Simulation summary

formula	space group	case	expt.	theory	remark	result
GeSe	-	Vac(Se)^0 defect in a sheet, periodic cell with 36 atoms	-	HSE06	-	calculated widest gap near the Fermi level 1.185 eV; calculated gap between filled and empty levels 1.185 eV
orthorhombic Sb2Se3	Pnma, #62	-	band gap = 1.2 eV (orthorhombic, 0 K, approximate)	r2SCAN+D3(BJ)	-	calculated widest gap near the Fermi level 1.148 eV; calculated gap between filled and empty levels 1.148 eV
orthorhombic Mg3SeTe2	Imm2, #44	Al(Mg) defect (next to 1 Se and 3 Te), 1 out of 15	-	HSE06	-	calculated widest gap near the Fermi level 2.528 eV; calculated gap between filled and empty levels 0.000 eV; largest spin moment on one atom 0.056 μB
Sn3Ge2SiN8	Pm	V substituting for Sn (site 1 of 3), 11.1% V	-	PBEsol	doubtful: the moment doesn't fit the electron count, so bands are partly filled on this k-mesh	calculated widest gap near the Fermi level 1.220 eV; calculated gap between filled and empty levels 0.000 eV
monoclinic YNbO4	P2_1, #4	Vac(Nb)^0 defect, periodic cell with 24 atoms	undoped YNbO4 (C2/c): optical gap = 4.4 eV (luminescence excitation spectrum)	PBEsol	-	calculated widest gap near the Fermi level 2.097 eV; calculated gap between filled and empty levels 0.855 eV
BN	P-6m2	neutral O interstitial, 36-atom cell	undoped BN (P-6m2): optical gap = 6.04 eV (deep-UV cryogenic micro-photoluminescence of the exciton)	HSE06@PBE	-	calculated widest gap near the Fermi level 4.704 eV; calculated gap between filled and empty levels 4.704 eV
monoclinic ordered Ge0.2Si0.8	Cm, #8	-	Ge0.2Si0.8 (alloy, amorphous): optical gap = 1.62 eV (film, hydrogenated (a-Si1-xGex:H), glow discharge)	WC	doubtful: the k-points may have missed a band edge, or a crossing of bands	calculated widest gap near the Fermi level 0.587 eV; calculated gap between filled and empty levels 0.587 eV
trigonal Al4TeSeS2	P3m1, #156	-	-	HSE06	-	calculated widest gap near the Fermi level 1.048 eV; calculated gap between filled and empty levels 1.048 eV
monoclinic SnSi2N4	P2_1/m, #11	-	-	HSEsol	-	calculated widest gap near the Fermi level 3.632 eV; calculated gap between filled and empty levels 3.632 eV
monoclinic SnGeSiN4	Pm, #6	C(N) defect (site 8 of 8), dopant: C, 12.5%	-	HSE06@PBE	doubtful	calculated widest gap near the Fermi level 1.839 eV
trigonal ordered GaSe0.75S0.25	P3m1, #156	-	-	PBE0@PBE	-	calculated widest gap near the Fermi level 2.337 eV; calculated gap between filled and empty levels 2.337 eV
SnZnSSe	R3m	neutral Se-on-S antisite, 28-atom cell	-	HSE06@PBE	-	calculated widest gap near the Fermi level 1.261 eV; calculated gap between filled and empty levels 1.261 eV
cubic Li2S	-	Cd(Li) defect, 1 out of 32	-	PBE0@PBE	-	calculated widest gap near the Fermi level 3.251 eV; calculated gap between filled and empty levels 1.465 eV; net spin moment of the cell 1 μB; largest spin moment on one atom 0.160 μB
diamond cubic Si	Fd-3m, #227	Ge(Si) defect, 1 out of 54	undoped Si (crystalline, Fd-3m): band gap = 1.1 eV	GFN1-xTB (tight binding)	-	calculated widest gap near the Fermi level 0.569 eV; calculated gap between filled and empty levels 0.569 eV
tetragonal BaZrO3	I4/mcm, #140	-	BaZrO3 (Pm-3m): band gap = 5.02 eV (powder, diffuse reflectance)	PBE	-	calculated widest gap near the Fermi level 3.267 eV; calculated gap between filled and empty levels 3.267 eV
SnZrS2Se2	P3m1	-	-	HSE06	-	calculated widest gap near the Fermi level 1.292 eV; calculated gap between filled and empty levels 1.292 eV
cuprite (Cu2O)	-	-	band gap = 2.0 eV (0 K)	WC	-	calculated widest gap near the Fermi level 0.522 eV; calculated gap between filled and empty levels 0.522 eV
tetragonal ordered Hf0.75Zr0.25O2	I-42m, #121	Zr(Hf)^0 defect (site 1 of 2), periodic cell with 24 atoms	-	HSE06@PBE	-	calculated widest gap near the Fermi level 6.335 eV; calculated gap between filled and empty levels 6.335 eV
trigonal SiC	P3m1, #156	N(C) defect (site 4 of 5), 1 out of 20	undoped SiC (phase not stated): band gap = 3.26 eV	HSEsol	-	calculated widest gap near the Fermi level 1.980 eV; calculated gap between filled and empty levels 0.000 eV
trigonal ordered W0.5Mo0.5Se2	P-3m1, #164	-	W0.5Mo0.5Se2 (monolayer, P63/mmc): optical gap = 1.63 eV (monolayer, 12 K, photoluminescence)	MS2	-	calculated widest gap near the Fermi level 0.837 eV; calculated gap between filled and empty levels 0.837 eV
InGa3N4	P3m1	neutral N vacancy (site 3 of 4), 32-atom cell	InGa3N4 (alloy, P63mc): band gap = 2.55 eV (film, 105 nm, 295 K, optical transmission)	HSE06	-	calculated widest gap near the Fermi level 1.277 eV; calculated gap between filled and empty levels 0.000 eV
Al3GaO6	R3	neutral O vacancy (site 1 of 2), 40-atom cell	Al3GaO6 (alloy, R-3c): band gap = 7.88 eV (film, XPS energy-loss onset)	PBEsol	-	calculated widest gap near the Fermi level 2.960 eV; calculated gap between filled and empty levels 2.960 eV
hexagonal ScTlS2	P6_3/mmc, #194	N(S) defect, 1 out of 16	undoped ScTlS2 (P63/mmc): band gap = 1.51 eV (optical)	r2SCAN	-	calculated widest gap near the Fermi level 1.170 eV; calculated gap between filled and empty levels 0.000 eV
trigonal Mg6S2Se3Te	P3m1, #156	-	-	PBEsol	-	calculated widest gap near the Fermi level 1.326 eV; calculated gap between filled and empty levels 1.326 eV
ordered WSe1.75S0.25	-	nanosheet	-	HSE06	-	calculated widest gap near the Fermi level 2.172 eV; calculated gap between filled and empty levels 2.172 eV
Ga3Al5As8	P3m1	neutral Ga-on-Al antisite (site 5 of 5), 48-atom cell	-	rSCAN	-	calculated widest gap near the Fermi level 1.216 eV; calculated gap between filled and empty levels 1.216 eV
orthorhombic ordered AlP0.25As0.75	Pmm2, #25	Cd(Al) defect (next to 4 As), 1 out of 16	-	PBEsol	-	calculated widest gap near the Fermi level 1.062 eV; calculated gap between filled and empty levels 0.000 eV
monoclinic HfO2	-	P(O) defect (3-fold site), 1 out of 16	undoped HfO2 (monoclinic, P21/c): band gap = 6.0 eV (approximate)	PBE	-	calculated widest gap near the Fermi level 1.725 eV; calculated gap between filled and empty levels 0.781 eV
zinc-blende GaP	F-43m, #216	-	band gap = 2.26 eV (300 K)	HSE06@PBE	-	calculated widest gap near the Fermi level 2.268 eV; calculated gap between filled and empty levels 2.268 eV
Mg2Zn2S3Te	Amm2	-	-	TPSS	-	calculated widest gap near the Fermi level 1.197 eV; calculated gap between filled and empty levels 1.197 eV
LaYAl2O6	R32	-	-	AM05	-	calculated widest gap near the Fermi level 4.577 eV; calculated gap between filled and empty levels 4.577 eV
AlB5N6	Cm	-	-	HSE06@PBE	-	calculated widest gap near the Fermi level 3.852 eV; calculated gap between filled and empty levels 3.852 eV